DFT (r2SCAN) gives monoclinic SnHgS2 [C2] (remark: doubtful: it relaxed to a cell whose proportions differ from the given one's by over 8%) a theoretical Eg^dir of 1.312 eV.

DFT (LDA) predicts that cubic MgHfPtZn [F-43m] (+1.5% biaxial strain in the (001) plane) has a density of states within about 0.2 eV of the Fermi energy of 0.429 states/eV per atom, an avg. Fermi velocity vF of 4.174 10⁵ m/s, an energy difference ΔE with respect to the unstrained lattice of 3.475 meV per atom and an avg. in-plane stress (+ = tension) of 2.284 GPa.

DFT (PBEsol) gives orthorhombic Fr2Se3 [Cmc21] a formation energy per atom of -0.77 eV per atom.

DFT (PBEsol) predicts that monoclinic Cd3Zn3S2Te4 [Cm] has a formation energy per atom of -0.44 eV per atom.

DFT (r2SCAN) predicts that rhombohedral Mg3ZnGe2O8 [R-3m] has a formation energy per atom of -2.36 eV per atom.

PET-MAD-S 1.6 (machine-learned potential) predicts that orthorhombic Hf3TaCN3 [Immm] has a bulk modulus K of 230 GPa.

DFT (PBEsol) gives trigonal BaCa2MgSi2O8 [P-3] a theoretical electronic band gap of 5.18 eV.

optB86b-vdW predicts that Au4S4IBr3 [P1] has a conduction-band effective mass of 0.52 m0.

Measurements on Nb2N (P-31m) find a formation enthalpy of -255.6 kJ/mol (298.15 K, combustion bomb calorimetry). DFT (r2SCAN) gives β-Nb2N a formation energy per atom of -1.06 eV per atom.

DFT (PBEsol) predicts that cubic Cs2RbRhCl6 [Fm-3m] (remark: without LO-TO splitting) has a top zone-centre optical mode of 330 1/cm.

DFT (PBEsol) gives orthorhombic BaAu2SiSe4 [I222] a bulk modulus K of 33 GPa.

DFT (r2SCAN) gives monoclinic Sr2CAs2ClBr [Cm] an average volume per atom of 29.7 Å³/atom.

DFT (LDA) predicts that trigonal HfZr3STe7 [P3m1] has an average volume per atom of 26.8 Å³/atom.

DFT (r2SCAN) gives tetragonal LiAlTe2 [I4/mcm] a formation energy per atom of -0.72 eV per atom.

PET-OMat-S (machine-learned potential) predicts that monoclinic Ba4Y3LuO10 [Cm] (-1% biaxial strain in the (010) plane) has an energy difference ΔE with respect to the unstrained lattice of 1.627 meV per atom and an avg. in-plane stress (+ = tension) of -1.381 GPa.

Experimentally, CuC2N2S2 (triclinic chain structure, P-1) has an ordered moment of 0.3 μB (for Cu, 1.4 K, powder neutron diffraction). DFT (r2SCAN) predicts that monoclinic CuC2N2S2 [C2/m] has a density of states within about 0.2 eV of the Fermi energy of 0.134 states/eV per atom, a spin polarisation in the vicinity of the Fermi level of -99.46 % and a largest local spin magnetic moment μ_spin of 0.537 Bohr magnetons.

In experiments on unstrained AlP (F-43m), the band gap is 2.45 eV (300 K). r2SCAN0 predicts that B3 AlP (+3% biaxial strain in the (111) plane, other dimensions held) has a theoretical electronic band gap of 3.09 eV.

DFT (r2SCAN) predicts that YPdP [F-43m] has a formation energy per atom of -1.17 eV per atom.

DFT (r2SCAN) predicts that cubic IrCu3 [Pm-3m] has an average volume per atom of 12.2 Å³/atom.

DFT (LDA) predicts that monoclinic RhAlI6 [C2] has a conduction-band effective mass of 0.76 m0.

DFT (PBEsol) gives monoclinic CsKLi4LaAcAs4 [Cm] an aggregate compressional wave velocity VP of 3.627 km s⁻¹, a polycrystalline transverse sound velocity of 2.203 km s⁻¹ and a θD from elastic constants of 244.2 K.

r2SCAN+rVV10 predicts that tetragonal Pd2PtAg [P4/mmm] has a density of states within about 0.2 eV of the Fermi energy of 1.341 states/eV per atom and an avg. Fermi velocity vF of 2.681 10⁵ m/s.

PET-MAD-S 1.6 (machine-learned potential) predicts that Cd3HgZn2Te6 [Cm] (+2% biaxial strain in the (100) plane) has a lowest Γ-point phonon frequency excluding acoustic modes (imaginary reported as negative) of 28.32 1/cm.

DFT (PBEsol) predicts that MoIr5 [Cmmm] (remark: without LO-TO splitting) has a top zone-centre optical mode of 230 1/cm.